First-principles data

Within r2SCAN meta-GGA, SnMg2SiN4 (space group I-42m, #121) is found to have a static dielectric constant ε_0 of 8.9.
Within r2SCAN meta-GGA, lanthanum aluminium oxide (LaAlO3) (space group Cmcm, #63) is found to have a static dielectric constant ε_0 of 13.6. In the lab, LaAlO3 (rhombohedral perovskite, R-3c) shows a static permittivity of 24.32 (0.03 K, coplanar waveguide resonator frequencies).